Simulation summary

Calculations on Fe6CN2 [P-31m] (at 10 GPa) with DFT (PBEsol) yield a change in volume of -3.670 %.
With MACE-MPA-0 (machine-learned potential), we obtain for AgCu2I4 [P-42m] a formation energy of -0.34 eV per atom.
Calculations on AsOF [P21] with DFT-LDA yield a volume of 14.3 Å³ per atom.
Calculations on BeO [P42/mnm] (-3% uniaxial strain along [100]) with DFT (r2SCAN) (remark: doubtful: two programs disagree under PBEsol) yield a hole mass (harmonic mean over directions) of 1.814 m_e.
Calculations on CdCsP3O6 [R3] with MACE-MPA-0 (machine-learned potential) yield a bulk modulus of 32 GPa.
With MACE-MPA-0 (machine-learned potential), we obtain for NbNaO2 [P-6m2] a volume of 11.7 Å³ per atom. As measured, NbNaO2 (P63/mmc) has a volume of 11.01 Å³/atom (diffraction).
Calculations on SiMnSe4 [C2/m] (-1% biaxial strain in the (100) plane) with rVV10 yield a magnetic moment of 0.47 μB per atom.
Calculations on GaInSb2 [P4/mmm] (+2% uniaxial strain along [110]) with DFT-LDA yield a volume of 25.6 Å³ per atom.
With DFT (PBEsol), we obtain for BaAu [Pnma] (+0.75% uniaxial strain along [010]) a volume of 31.7 Å³ per atom. In experiments on unstrained BaAu (Pnma), the volume is 32.83 Å³/atom (diffraction).
Calculations on Cd5Hg3S8 [P3m1] (-1.6% biaxial strain in the (11-20) plane) with DFT (r2SCAN) yield a lattice constant a of 4.152 Å, a lattice constant c of 26.76 Å, a density of 5.803 g/cm³, a mean distance to the nearest neighbour of 2.542 Å, a shortest distance from Hg to its first shell of neighbours of 2.553 Å and a longest distance from Hg to its first shell of neighbours of 2.568 Å.
Calculations on Sc3Zn2Si4 [C2/m] with SevenNet-l3i5 (machine-learned potential) (remark: without LO-TO splitting) yield a highest zone-center phonon of 354 cm⁻¹.
With CHGNet 0.3.0 (machine-learned potential), we obtain for GaZnRuIr [F-43m] (-1% biaxial strain in the (110) plane) an energy relative to the unstrained cell of 1.637 meV/atom and a mean in-plane stress, positive in tension of -1.927 GPa.